CsSCN in Pnma was studied in BEEF-vdW, where its theoretical band gap E_g equals 4.37 eV.
Within r2SCAN0, huebnerite MnWO4 (geometry optimized at the r²SCAN+U level) is found to have a theoretical band gap E_g of 4.44 eV.
Experimentally, KGaSnSe4 (γ, cubic, Pa-3) has a band gap of 2.1 eV. KGaSnSe4 in I222 (on the r2SCAN+rVV10 structure) was studied in HSE06 with spin-orbit coupling, where its theoretical band gap E_g equals 2.56 eV.
Within vdW-DF-cx, cubic CaZrO3 is found to have a theoretical band gap E_g of 3.35 eV.
As measured, Bi2Mo3O12 (P21/c) has a band gap of 2.88 eV. Within HISS, α-Bi2Mo3O12 (based on the r2SCAN crystal structure) is found to have a theoretical band gap E_g of 4.18 eV.
As measured, TlHgCl3 (Pnma) has a band gap of 2.74 eV (single crystal, 292 K, optical absorption edge). TlHgCl3 in Pnma (based on the r²SCAN-rVV10 crystal structure) was studied in G₀W₀@r2SCAN, where its theoretical band gap E_g equals 4.37 eV.
Within revPBE+D3, Ba6Al4(B6O13)(B6O14)(BO3)2 in P-1 is found to have a theoretical band gap E_g of 4.85 eV.
When V2O5 (Pmmn) is measured, the band gap is 2.1 eV. Within LC-ωPBE, alpha-V2O5 in Pmmn (based on the r²SCAN-rVV10 crystal structure) is found to have a theoretical band gap E_g of 8.69 eV.
Within TASK, NaSmP2S6 in P2_1/c (based on the r2SCAN crystal structure) (remark: 4f levels left out) is found to have a theoretical band gap E_g of 3.76 eV.
K2Mg(CO3)2 in R-3m was studied in DFT (PBEsol), where its theoretical band gap E_g equals 4.08 eV.
In the lab, SbTeI (phase not stated) shows an optical gap of 1.28 eV (in the basal plane, E perpendicular to c). SbTeI in C2/m (based on the r²SCAN-rVV10 crystal structure) was studied in evGW0, where its theoretical band gap E_g equals 1.47 eV.
In experiments on Tl3TaS4 (I-43m), the optical gap is 2.6 eV (optical transmittance edge). Tl3TaS4 in I-43m was studied in r2SCAN-L, where its theoretical band gap E_g equals 2.74 eV.
In experiments on Ag2CrO4 (Pnma), the band gap is 1.82 eV (orthorhombic, powder, UV-vis diffuse reflectance). Ag2CrO4 in Pnma (based on the r2SCAN crystal structure) was studied in DD-RSH-CAM with spin-orbit coupling, where its theoretical band gap E_g equals 3.37 eV.
Rb2AgVS4 in Fddd was studied in rev-vdW-DF2, where its theoretical band gap E_g equals 1.32 eV.
When AgAlSe2 (I-42d) is measured, the band gap is 2.55 eV (chalcopyrite). Within LC-ωPBE, chalcopyrite AgAlSe2 (based on the r2SCAN crystal structure) is found to have a theoretical band gap E_g of 7.00 eV.
In the lab, Nb3Br8 (R-3m) shows an optical gap of 0.37 eV (layer-dimerized low-temperature phase, single crystal, FTIR transmission spectroscopy). β-Nb3Br8 was studied in DFT-LDA, where its theoretical band gap E_g equals 0.06 eV.
As measured, Cs2CdSn3Se8 (P212121) has a band gap of 2.16 eV (orthorhombic). Cs2CdSn3Se8 in P2_12_12_1 was studied in DFT (PBEsol), where its theoretical band gap E_g equals 1.04 eV.
Experimentally, Na2SrGeS4 (R3c) has an optical gap of 3.8 eV (at an unstated temperature, from the absorption edge). Na2SrGeS4 in R3c (based on the r2SCAN crystal structure) was studied in an optimally tuned hybrid with spin-orbit coupling, where its theoretical band gap E_g equals 4.83 eV.
Fe2BP3O12 in P6_3/m was studied in r2SCAN+U, where its theoretical band gap E_g equals 2.99 eV.
Experiment gives ZnSb2O6 (P42/mnm) a band gap of 3.38 eV (tri-rutile, single crystal, optical absorption). Within DD-RSH-CAM with spin-orbit coupling, ZnSb2O6 in P42/mnm (on the r2SCAN structure) is found to have a theoretical band gap E_g of 4.10 eV.
LiN3 in C2/m was studied in HSE06+D3, where its theoretical band gap E_g equals 5.06 eV.
Experiment gives TlInSe2 (I4/mcm) a band gap of 1.12 eV (thermal gap from electrical transport). Within B3LYP, tetragonal TlInSe2 in I4/mcm is found to have a theoretical band gap E_g of 1.89 eV.
Within B3LYP, EuGa2Se4 in Fddd is found to have a theoretical band gap E_g of 2.56 eV.
Cs2In2(Te4O10)(TeO3)2 in P-1 (on the r2SCAN structure) was studied in DD-r2SCANH with spin-orbit coupling, where its theoretical band gap E_g equals 5.59 eV.
Experiment gives CuAlTe2 (I-42d) a band gap of 2.06 eV (chalcopyrite, 300 K). CuAlTe2 in I-42d was studied in HSE06, corrected for spin-orbit coupling, where its theoretical band gap E_g equals 2.02 eV.
CsTmZnTe3 in Cmcm (based on the r²SCAN-rVV10 crystal structure) was studied in an optimally tuned hybrid (remark: 4f levels left out), where its theoretical band gap E_g equals 2.65 eV.
Experimentally, RbTiO(PO4) (Pna21) has an optical gap of 3.22 eV (along c, polarized transmission). Within optB88-vdW, RbTiO(PO4) in Pna21 is found to have a theoretical band gap E_g of 3.10 eV.
In experiments on BiTaO4 (phase not stated), the band gap is 2.6 eV. alpha-BiTaO4 (based on the r2SCAN crystal structure) was studied in r2SCAN0, where its theoretical band gap E_g equals 5.50 eV.
When Y2S3 (P21/m) is measured, the band gap is 2.58 eV (monoclinic). δ-Y2S3 (based on the r2SCAN crystal structure) was studied in HSE06 with spin-orbit coupling, where its theoretical band gap E_g equals 2.38 eV.
Experiment gives Tb4GaSbS9 (Aea2) a band gap of 2.44 eV (orthorhombic). Within an optimally tuned hybrid, Tb4GaSbS9 in Aea2 (based on the r2SCAN crystal structure) (remark: 4f levels left out) is found to have a theoretical band gap E_g of 3.48 eV.
ErBiW2O9 in Pnma was studied in r2SCAN+rVV10, corrected for spin-orbit coupling (remark: 4f levels left out), where its theoretical band gap E_g equals 3.15 eV.
Experimentally, Bi2Hg3S2Cl8 (C2/m) has a band gap of 3.26 eV (optical measurement). Within DD-RSH-CAM with spin-orbit coupling, Bi2Hg3S2Cl8 in C2/m (on the r2SCAN+rVV10 structure) is found to have a theoretical band gap E_g of 4.22 eV.